First-principles data

Crystal	Space group	Case	Method	Remark	Result	measured
rhombohedral elemental antimony	R-3m, no. 166	uniaxial strain ε = +1.5% along [11-20]	PET-MAD-S 1.6 (machine-learned potential)	-	energy difference ΔE with respect to the unstrained lattice 1.186 meV atom⁻¹; σ_uniaxial (tensile > 0) 0.814 GPa	-
mercury(II) telluride	F-43m, no. 216	-	r2SCAN meta-GGA	without LO-TO splitting	top zone-centre optical mode 101 cm^-1	HgTe (zinc blende, F-43m): highest zone-centre phonon = 116 cm⁻¹ (film, 1.5 K, resonant Raman scattering)
Ru-Co-Ni compound RuCoNi2	F-43m, no. 216	-	DFT (PBE)	-	ρ_calc 9.602 g/cm^3; mean nearest-neighbour distance 2.498 Å; cell length a 5.768 Å; mean distance between the ruthenium site and the 8 closest atoms 2.498 Å	-
CdZnP4 (cadmium zinc phosphide)	F222, no. 22	-	DFT (PBE)	-	Debye temperature from elastic constants 332.6 K; hole eff. mass (directional harmonic avg.) 0.860 m_0	-
Ru-W-Ni-Al compound RuWNiAl	F-43m, no. 216	-	WC	-	density of states within about 0.2 eV of the Fermi energy 0.737 states/eV per atom; ⟨vF⟩ 2.979 10⁵ m/s	-
barium ferroniobate	P4/mmm, no. 123	-	r2SCAN meta-GGA	not the ground state	density of states within about 0.2 eV of the Fermi energy 0.136 states/eV per atom; spin polarization near EF -48.79 %; largest single-site spin moment (m_max) 3.996 Bohr magnetons	-
CuNi2O3	P-3m1	-	DFT (PBE)	-	theoretical energy gap 0.0 eV	-
Mn-Fe-Co compound MnFe2Co2	Fmmm, no. 69	(001) biaxial strain, ε = -3%	DFT (PBE)	-	longest Mn–X distance (X = first-shell neighbor) 2.456 Å; strain perpendicular to the (001) plane 2.080 %	-
LiB	P63/mmc	-	RPBE	-	density of states within about 0.2 eV of the Fermi energy 0.149 states/eV per atom	-
YInGa2O6 (yttrium indium gallium oxide)	R3, no. 146	(10-10) biaxial strain, ε = +1%	DFT (PBE)	-	energy difference ΔE with respect to the unstrained lattice 1.576 meV atom⁻¹; direction-averaged in-plane stress σip (positive for tension) 2.301 GPa	-
In5Al3P4As4	Cm, no. 8	-	r2SCAN meta-GGA	-	V/N 25 A^3/atom	-
Mn-Fe-Pt compound MnFePt6	P4/mmm, no. 123	-	vdW-DF	doubtful: it includes the strain energy of another functional's geometry	formation energy -0.2 eV/atom	-
Sb2Te2ClI	P3m1, no. 156	-	PBE+D3(BJ)	-	compression modulus 24 GPa	-
aluminium nitride	-	-	HSE06+D3(BJ)	-	theoretical Eg (direct) 5.536 eV	band gap = 6.0 eV (direct)
titanium(IV) oxide	P1, no. 1	-	DFT (PBEsol)	-	ρ_calc 1.787 g/cm^3; mean nearest-neighbour distance 1.811 Å; cell length a 5.532 Å; lattice parameter b 8.047 Å; c 8.057 Å; mean distance between the titanium site and the 4 closest atoms 1.812 Å	TiO2 (phase not stated): density = 4.26 g/cm³
zinc telluride	P6_3mc, no. 186	-	DFT (PBEsol)	-	cell length a 4.278 Å; c 14.02 Å; ρ_calc 5.768 g/cm^3; mean nearest-neighbour distance 2.620 Å	ZnTe (sphalerite, F-43m): density = 5.668 g/cm³